First-principles data

We ran r2SCAN on rhombohedral Y8PSe3S4 [R-3m] and found that its cell volume per atom is 22.4 Å³/atom. When alpha-Li4Zn(PO4)2 is calculated with r2SCAN, the cell volume per atom is 10.8 Å³/atom. When orthorhombic Ca2SnN [Cmcm] is calculated with r2SCAN, the cell volume per atom is 21.7 Å³/atom. When triclinic C11H13NO4 [P-1] is calculated with r2SCAN+rVV10, the cell volume per atom is 8.6 Å³/atom. We ran r2SCAN+rVV10 on hexagonal Rb6OsP4 [P6_3mc] and found that its cell volume per atom is 34.3 Å³/atom. When anti-cotunnite magnesium stannide is calculated with r2SCAN, the cell volume per atom is 23.8 Å³/atom. In experiments on Mg2Sn (Fm-3m), the volume is 25.73 Å³/atom (diffraction). We ran r2SCAN on cubic Pd3CrS4 [P-43m] and found that its cell volume per atom is 21.9 Å³/atom. When tetragonal FeRh2Pt6 [P4_2/mnm] is calculated with r2SCAN, the cell volume per atom is 14.7 Å³/atom. We ran r2SCAN+U+rVV10 on trigonal Rb3Mn2GeBr9 [P-3m1] and found that its cell volume per atom is 31.1 Å³/atom. When orthorhombic CaAg7Zn5 [Imm2] is calculated with r2SCAN, the cell volume per atom is 17.1 Å³/atom. When cubic K6O(PO4)Cl [F-43m] is calculated with r2SCAN, the cell volume per atom is 22.2 Å³/atom. We ran r2SCAN+U on triclinic LiPu4O12 [P-1] and found that its cell volume per atom is 15.4 Å³/atom. We ran r2SCAN on tetragonal Nb2VRu9 [P4/mmm] and found that its cell volume per atom is 14.2 Å³/atom. When Nb2Cr3Si [P63/mmc] is calculated with r2SCAN, the cell volume per atom is 13.7 Å³/atom. When orthorhombic Y2BeO4 [Pnma] is calculated with r2SCAN, the cell volume per atom is 13.0 Å³/atom. Experiment gives it a volume of 12.98 Å³/atom (diffraction). When tetragonal GeVO4 [I-4] is calculated with r2SCAN+U, the cell volume per atom is 17.8 Å³/atom.